Calculated properties

formula; space group; case; method; remark; result; measured
orthorhombic Ta₄Si₃Ge; Pmmm, no. 47; -; PET-OMat-S (machine-learned potential); -; "Voigt–Reuss–Hill shear modulus 76.55 GPa; E_VRH 199.4 GPa"; -
trigonal GeSi₅; P3m1, no. 156; at 2 GPa; PET-MAD-S 1.6 (machine-learned potential); without LO-TO splitting; highest phonon wavenumber at q = 0 (without LO–TO splitting) 515 cm^-1; -
Ag2CuAl; P3m1; -0.8% uniaxial strain along [11-20]; DFT (PBEsol); -; average strain perpendicular to the loading direction 0.250 %; -
wurtzite AlSb; P63mc; -; rev-vdW-DF2; -; volume per atom 29.8 Å3/atom; AlSb (F-43m): volume 28.86 Å³/atom (diffraction)
K2CdFeF6; P4/mmm; -; PBE+U; -; formation enthalpy -2.75 eV atom⁻¹; -
monoclinic Nb₂MoVO₈; Pm, no. 6; +2% uniaxial strain along [100], other dimensions held; BLYP; -; "near-Fermi-level density of states (DOS, window half-width ≈ 0.4 eV) 0.518 states/eV per atom; spin polarization near EF 18.98 %; maximum local spin moment 1.170 Bohr magnetons"; -
rhombohedral TiTaCo₈Cu₂; R3m, no. 160; -2% uniaxial strain along [0001]; DFT (PBEsol); -; volume per atom 11.4 Å3/atom; -
Ta3VO10; Pm; -2% uniaxial strain along [100]; r2SCAN meta-GGA; -; "strain energy Es 6.004 meV per atom; σ_uniaxial (tensile > 0) -8.056 GPa"; -
Hf2Ru5N7; C2/m; -; DFT (PBE); -; "crystal density 11.02 g/cm^3; ⟨dNN⟩ 2.120 Å; cell length a 9.521 Å; cell length b 3.207 Å; cell parameter along the c axis 9.549 Å; β (conventional cell) 96.84 °"; -
Mg4GeSiO8; C2/m; -; DFT (PBE); -; "Voigt–Reuss–Hill shear modulus 80.84 GPa; E_VRH 206.3 GPa; Poisson's ratio (Hill) 0.276; longitudinal sound velocity vl (polycrystalline) 8.347 km s⁻¹; shear sound speed (polycrystalline) 4.641 km s⁻¹"; -
monoclinic Pb₆SeTe₅; P2/m, no. 10; +1.5% shear strain between [100] and [001]; DFT (PBE); doubtful; CBM effective mass 0.13 m0; -
monoclinic Ru₃AuAlB₇; Pm, no. 6; -; PET-MAD-S 1.6 (machine-learned potential); -; volume per atom 10.3 Å3/atom; -